First-principles data

[HISS] CdZn4Se2Te3(11-20) surface (space group R3m), 4.2 Å thin film: calculated lowest direct band-gap energy E_dir = 3.493 eV
[HSE06] GaAlAsSb (space group R3m), (11-20) surface, 4.2 Å film: calculated lowest direct band-gap energy E_dir = 2.254 eV
[r2SCAN] CsK2Br3 (space group Immm): calculated lowest direct band-gap energy E_dir = 4.896 eV
[r2SCAN+D3(BJ)-ATM] LaAl3O6(001) surface (space group C2/c), 5.4 Å thin film: calculated lowest direct band-gap energy E_dir = 4.408 eV
[HSE06] In3Al2P4As(010) surface (space group Imm2), 8.1 Å thin film: calculated lowest direct band-gap energy E_dir = 2.171 eV
[TM] Cs2K2HgSb2(11-20) surface (space group R-3m), 15.2 Å thin film: calculated lowest direct band-gap energy E_dir = 0.544 eV
[HSE06] ordered PbSe0.5Te0.5(100) surface (space group I41/amd), 6.3 Å thin film: calculated lowest direct band-gap energy E_dir = 1.679 eV [experimental value: bulk PbSe0.5Te0.5 (alloy, Fm-3m): band gap 0.3 eV (300 K, optical gap)]
[r2SCAN+rVV10] ordered CdS0.75Te0.25(010) surface (space group Cm), 8.5 Å thin film: calculated lowest direct band-gap energy E_dir = 2.091 eV
[HSE06] Ba2CaMoO6(010) surface (space group C2/m), 5.9 Å thin film: calculated lowest direct band-gap energy E_dir = 3.792 eV
[HSE06] VCoAs, slab model of the (110) surface, around 8 Å in thickness, indices relative to the ordered structure's axes, outermost Co exchanged for Ir: calculated lowest direct band-gap energy E_dir = 0.655 eV
[HISS+SOC] lanthanum scandate (LaScO3) (space group P21/m): calculated lowest direct band-gap energy E_dir = 6.103 eV [experimental value: LaScO3 (Pnma): band gap 6.0 eV (onset of optical conductivity)]
[BEEF-vdW] Rb2ZnAsH (space group P21/m): calculated lowest direct band-gap energy E_dir = 1.659 eV
[HSEsol] calcium zinc oxysulfide (CaZnOS) (space group P63mc), (11-20) surface, 5.6 Å thin film: calculated lowest direct band-gap energy E_dir = 3.739 eV [experimental value: bulk CaZnOS (hexagonal, P63mc): band gap 3.7 eV]
[HISS+SOC] Sc2In3GaN6 (space group C2/m): calculated lowest direct band-gap energy E_dir = 2.401 eV
[r2SCAN] ordered AlP0.75As0.25(11-20) surface (space group P3m1), 5.8 Å thin film: calculated lowest direct band-gap energy E_dir = 1.592 eV
[HSE06] strontium disulfide (SrS2) (space group C2/c): calculated lowest direct band-gap energy E_dir = 2.552 eV
[PBEsol+D3] CaMgSbI (space group R-3m), 2D slab, 1-layer: calculated lowest direct band-gap energy E_dir = 2.101 eV
[r2SCAN] double perovskite La2ZnPtO6(010) surface, 8.6 Å thin film: calculated lowest direct band-gap energy E_dir = 0.691 eV
[HSE06] ordered PtSe1.5Te0.5 (space group C2/m), 2D slab, 3 layers thick: calculated lowest direct band-gap energy E_dir = 0.393 eV
[HISS] BiAsS3 (space group Pnma): calculated lowest direct band-gap energy E_dir = 1.726 eV
[sX-LDA] Bi3Sb3S4Te5 (space group P1): calculated lowest direct band-gap energy E_dir = 0.817 eV
[PBEsol] ZnIn4P4S(11-20) surface (space group R3m), 4.1 Å thin film: calculated lowest direct band-gap energy E_dir = 1.774 eV
[HSE06] Ca2MgWN4(110) surface (space group Pmn21), 9.5 Å thin film: calculated lowest direct band-gap energy E_dir = 2.889 eV
[HISS] cryolite-type sodium hexafluoroscandate(001) surface, 4.1 Å thin film: calculated lowest direct band-gap energy E_dir = 8.725 eV
[HSE12s+SOC] HfSeH2 (space group R-3m), 2D slab, 2 layers thick: calculated lowest direct band-gap energy E_dir = 1.648 eV, orientationally averaged effective hole mass (harmonic average) = 0.420 mₑ
[HSE06] Ba2AuN (space group R-3m), (11-20) surface, 14.0 Å film: calculated lowest direct band-gap energy E_dir = 1.091 eV
[GW (G0W0 from r2SCAN)] MgPb2Se3 (space group P-3m1): calculated lowest direct band-gap energy E_dir = 0.944 eV
[r2SCAN] PtNiSb4(110) surface (space group P2/m), 6.3 Å thin film: calculated lowest direct band-gap energy E_dir = 0.355 eV
[r2SCAN+D3(BJ)] Rb4Au2O(010) surface (space group C2/m), 4.3 Å thin film: calculated lowest direct band-gap energy E_dir = 1.500 eV
[HSEsol] tristrontium dibismuthide (Sr3Bi2) (space group P-3m1), (11-20) surface, 11.2 Å thin film: calculated lowest direct band-gap energy E_dir = 0.558 eV
[HSE06+D3(BJ)] Hf2Sn3Se10 (space group C2/m), 2D slab, 1-layer (remark: doubtful): calculated lowest direct band-gap energy E_dir = 1.120 eV
[r2SCAN+D4] CdGa4Bi4S(010) surface (space group R3m), 8.9 Å thin film: calculated lowest direct band-gap energy E_dir = 0.777 eV